Computed values

ordered Sn₀.₁Si₀.₄Ge₀.₅ (Cm, #8) by PBE (remark: doubtful: it includes the strain energy of another functional's geometry) -> energy of formation 0.06 eV/atom
TaS₂ (R3̄m, #166) by PET-OMat-S (machine-learned potential) (remark: doubtful: it includes the strain energy of another functional's geometry) -> energy of formation -1.02 eV/atom; vs experiment: TaS2 (P63/mmc): formation enthalpy -354 kJ/mol, or -1.223 eV/atom (powder, Kubaschewski's thermochemical tables)
WZrN₂ (Pmma, #51) by PBE -> energy of formation -0.81 eV/atom
MoHg7 (Fm-3m) by PBE (remark: doubtful: it includes the strain energy of another functional's geometry) -> energy of formation 0.36 eV/atom